{"compound": "scrutinyite-type tin(IV) oxide", "system": "(001) facet, 10.5 Å thick film", "method": "r2SCAN", "computed minimum vertical band gap [eV]": 1.144, "experiment": "SnO2 (Pbcn): band gap = 3.74 eV (film, optical transmission)"}